ZnSnF6 (R-3): theory against experiment

Lattice constant a. Calculations give 5.395 Å with HSE06, 5.138 Å with r2SCAN and 5.188 Å with PBEsol. Experiment gives 5.216 Å (diffraction).

Lattice constant c. Calculations give 13.94 Å with r2SCAN, 13.88 Å with PBEsol and 13.86 Å with HSE06. In the lab it is 13.801 Å (powder).

Volume. Calculations give 13.27 Å³/atom with r2SCAN+U, 12.85 Å³/atom with PET-MAD-S 1.6+D3(BJ) (machine-learned potential), 12.66 Å³/atom with r2SCAN+rVV10, 13.71 Å³/atom with PBEsol, 13.37 Å³/atom with rev-vdW-DF2, 12.09 Å³/atom with LDA, 13.12 Å³/atom with WC, 14.74 Å³/atom with PBE, 13.36 Å³/atom with vdW-DF, 14.52 Å³/atom with PBE0, 14.3 Å³/atom with BLYP, 13.28 Å³/atom with r2SCAN, 14.55 Å³/atom with HSE06 and 15.33 Å³/atom with rMS-RPBEl. Experiment gives 13.55 Å³/atom (diffraction).